Benchmark for CaNiP2O7 (P-1)

Volume. Calculations give 11.31 Å³/atom with r²SCAN+U and 11.76 Å³/atom with PBE+U. In the lab it is 11.32 Å³/atom (diffraction).